## InGaAl2O6 (Cm, no. 8), +3% biaxial strain in the (010) plane
r²SCAN results
calculated minimum vertical band gap: 3.277 eV

## RuGe (F-43m)
GW (G₀W₀@PBE) results
calculated minimum vertical band gap: 0.554 eV
lab value: RuGe (B20 cubic, P213): band gap 0.15 eV (ceramic, electrical resistivity)

## Ca2ZrTiO6 (Fm-3m, no. 225)
HSEsol results
calculated minimum vertical band gap: 3.877 eV

## ordered Ga0.75Al0.25N (P3m1, no. 156)
HSE06 results
calculated minimum vertical band gap: 3.679 eV
lab value: Ga0.75Al0.25N (alloy, P63mc): band gap 3.95 eV (film, 106 nm, 300 K, spectroscopic ellipsometry)

## WMoSTe3 (P3m1), +2% uniaxial strain along [11-20], other dimensions held
HSEsol results
calculated minimum vertical band gap: 1.112 eV

## zinc metastannate (R32, no. 155)
PBE0@PBE results
calculated minimum vertical band gap: 3.778 eV
lab value: ZnSnO3 (R-3): optical gap 3.7 eV (at an unstated temperature, by optical absorption)

## silicon carbide (P3m1, no. 156), -2.4% biaxial strain in the (10-10) plane
PBEsol+D3(BJ) results
calculated minimum vertical band gap: 2.624 eV
lab value: unstrained SiC (cubic, F-43m): smallest direct gap 6.0 eV (300 K)

## Cd2PCl, two-dimensional crystal, +2.4% uniaxial strain in its plane, at right angles to a shortest lattice vector, other dimensions held
PBE+D3 results
remark: doubtful: the gap is so narrow that the bands may be crossed or inverted
calculated minimum vertical band gap: 0.128 eV

## rutile-type manganese difluoride
PBEsol+U results
calculated minimum vertical band gap: 3.657 eV
lab value: band gap 9.0 eV (rutile)

## ordered ZrSe0.75S1.25 (Cm, no. 8)
PBE0@PBE results
calculated minimum vertical band gap: 2.137 eV

## ordered Sn0.75Ge0.25O2 (C2/m, no. 12), +2% biaxial strain in the (001) plane
HSE06@PBE results
calculated minimum vertical band gap: 2.429 eV

## ordered WS0.5Se1.5 (P3m1, no. 156)
LDA results
calculated minimum vertical band gap: 1.403 eV